Simulation summary

LDA gives the (0001) surface of alpha-bismuth (d_slab = 3.9 Å) an ionization potential (IP) of 4.96 eV. GGA-PBEsol gives the (010) surface of GeSn (Imm2, orthorhombic) (13.1 Å thick hydrogen-passivated film) an ionization potential (IP) of 4.23 eV. PBE+D3 gives a 2D slab of tetragonal bismuth oxyiodide (P4/nmm, tetragonal) (3 layers thick) an ionization potential (IP) of 6.28 eV. GGA-PBE gives a 2D slab of O4Pb3Sn (remark: doubtful) an ionization potential (IP) of 5.00 eV. r²SCAN gives the (311) surface of antifluorite Mg2Ge (Fm-3m) (17.3 Å film) an ionization potential (IP) of 3.81 eV. PBE0@PBE gives a 2D slab of 4H-tin disulfide (thickness 1 layer) an ionization potential (IP) of 7.68 eV. When SnS2 (P-3m1) is measured, the ionisation energy is 6.44 eV (single crystal, 300 K, slight surface contamination, possible band bending, XPS). HSE06@PBE predicts that a (10-10) surface slab of zinc oxide (with a thickness of about 14 Å) has an ionization potential (IP) of 7.33 eV. PBE+D3(BJ) predicts that the (100) surface of GeO4Si (P-421m, tetragonal) (d_slab = 6.5 Å) has an ionization potential (IP) of 8.43 eV. r²SCAN gives the (11-20) surface of InO3Sc (R3c, rhombohedral) (d_slab = 10.8 Å) an ionization potential (IP) of 6.81 eV. GGA-PBEsol gives the (11-20) surface of MgS3Zn2 (R3m, rhombohedral) (d_slab = 5.8 Å) an ionization potential (IP) of 6.17 eV. LDA predicts that the (11-20) surface of Al2AsInP2 (P3m1, trigonal) (d_slab = 4.0 Å) has an ionization potential (IP) of 5.77 eV. HSE predicts that the (11-20) surface of CuPt-ordered AsIn2P (d_slab = 8.5 Å) has an ionization potential (IP) of 5.44 eV. HSE06@PBE predicts that the (110) surface of MgO2Zn (P4/mmm, tetragonal) (d_slab = 4.2 Å) has an ionization potential (IP) of 5.92 eV. LDA+U gives a 2D slab of vanadium(III) oxychloride (Pmmn, orthorhombic) (thickness 1 layer) an ionization potential (IP) of 6.94 eV. GGA-PBEsol predicts that the (110) surface of chalcopyrite cadmium tin arsenide (I-42d, tetragonal) (d_slab = 6.5 Å) has an ionization potential (IP) of 4.98 eV. vdW-DF2 predicts that the (100) surface of FPSrZn (P4/nmm, tetragonal) (d_slab = 8.1 Å) has an ionization potential (IP) of 3.73 eV. GGA-PBEsol gives a 2D slab of HgS3Sb an ionization potential (IP) of 6.18 eV. revPBE+D3 gives the (100) surface of Al2GaSb3 (Imm2, orthorhombic) (d_slab = 8.7 Å) an ionization potential (IP) of 4.51 eV. GGA-PBE gives the (11-20) surface of K4P2Zn (R-3m, rhombohedral) (d_slab = 11.2 Å) an ionization potential (IP) of 2.09 eV. HSE predicts that the (11-20) surface of SiGe (R-3m) (7.9 Å film, hydrogen-capped) has an ionization potential (IP) of 5.04 eV. GGA-PBE gives the (001) surface of gamma-NOTa (d_slab = 12.9 Å) an ionization potential (IP) of 6.04 eV. GGA-PBEsol predicts that the (110) surface of chalcopyrite silver gallium selenide (d_slab = 4.2 Å) has an ionization potential (IP) of 6.01 eV. PBE0@PBE predicts that the (0001) surface of alpha-gallium oxide (R-3c, rhombohedral) (d_slab = 9.0 Å) has an ionization potential (IP) of 8.62 eV. HSE06@PBE gives the (010) surface of K2PtS2 (Immm, orthorhombic) (d_slab = 6.9 Å) an ionization potential (IP) of 4.67 eV. PBE0@PBE predicts that the (110) surface of LiN3Si2 (Cmc21, orthorhombic) (d_slab = 13.8 Å) has an ionization potential (IP) of 6.74 eV. rev-vdW-DF2 predicts that a 2D slab of α-germanium selenide (4 layers thick) has an ionization potential (IP) of 4.72 eV. Experimentally, GeSe (orthorhombic (GeS-type, Pnma)) has an ionisation energy of 5.47 eV (photoemission). LDA gives a 2D slab of Ge2SeTe an ionization potential (IP) of 4.65 eV. HSEsol gives a 2D slab of MoO4W (Cm, monoclinic) (thickness 1 layer) an ionization potential (IP) of 7.29 eV. HSE06@PBE gives a 2D slab of boron nitride (Fmm2, orthorhombic) (3 layers thick) an ionization potential (IP) of 6.51 eV. HSE predicts that the (11-20) surface of GaInSb2 (P3m1, trigonal) (d_slab = 8.9 Å) has an ionization potential (IP) of 5.11 eV. GGA-PBE predicts that the (001) surface of ZnSnO3 (C2/m) (23.0 Å film) has an ionization potential (IP) of 7.70 eV. r2SCAN+D3(BJ) gives a 2D slab of B4N3P (R-3m, rhombohedral) (5 layers thick) (remark: doubtful) an ionization potential (IP) of 5.95 eV.